Q: What does DFT-PBEsol give for Mn3Mo2W2 [P6/mmm]?
A: The volume is 13.3 Å³ per atom.

Task: estimate the DFT-r2SCAN result for Ti5Ge [C2/m] (no spin).
Answer: volume 16.9 Å³ per atom

Q: What does DFT-r2SCAN give for AgCrIr2 [P4/mmm]?
A: The volume is 14.6 Å³ per atom.

Task: estimate the DFT-r2SCAN result for CoN4VW [P2/m].
Answer: volume 10.4 Å³ per atom

Task: estimate the DFT-r2SCAN result for Ge3Pt2 [P21/c] (treated as non-magnetic).
Answer: volume 17.6 Å³ per atom

Task: estimate the DFT-r2SCAN result for AlB2FeNi4Sc2 [P4/mbm].
Answer: volume 11.4 Å³ per atom

Q: What does r2SCANh give for zinc aluminum sulfide [P21]?
A: The volume is 24.9 Å³ per atom.
Experimentally, ZnAl2S4 (Fd-3m) has a volume of 17.88 Å³/atom (diffraction).

Task: estimate the r2SCAN+rVV10 result for Mg5O3Se2 [P-42m].
Answer: volume 16.6 Å³ per atom